Calculated properties

HSE06 hybrid DFT run on Ba2SH2 (P-3m1), at 8 GPa finished: calculated minimum direct band gap = 3.044 eV
PET-OMat-S (machine-learned potential) run on Ba₂LaAsO₆ (No. 225) finished: incompressibility = 125 GPa
r2SCAN meta-GGA run on LaScIn₂N₄ (No. 12) finished: conduction-band effective mass = 0.23 m_e
optPBE-vdW run on Li₂NbBiO₆ (No. 148) finished: conduction-band effective mass = 0.77 m_e
HISS run on orthorhombic bismuth metasilicate (No. 36), (100) plane strained biaxially by -1.5% finished: calculated minimum direct band gap = 4.817 eV
LAK run on Si₅C (No. 156) finished: DOS near EF (about ±0.2 eV) = 0.016 states/eV per atom
r2SCAN meta-GGA run on Rb2TeBr6 (I4/m) finished: volume per atom = 35.7 A^3/atom
HSE06 hybrid DFT run on AgNi₂AlO₄ (No. 121) finished: maximum local spin moment = 1.640 μ_B
vdW-DF3-opt2 run on MgPbSe₂ (No. 164) finished: hole effective mass (harmonic mean over directions) = 0.248 m_e
r2SCAN meta-GGA run on Nb₂Mo₂CN₃ (No. 6) finished: ⟨d⟩ from the Mo site to its 6 NNs = 2.196 Å
r2SCAN meta-GGA run on AgTlSe₂ (No. 166) finished: volume per atom = 23.4 A^3/atom [measured: AgTlSe2 (P-31m): volume = 28.01 Å³/atom (diffraction)]
DFT (PBEsol) run on Co₂GaGe (No. 225), (001) plane strained biaxially by +3% finished: volume per atom = 12.0 A^3/atom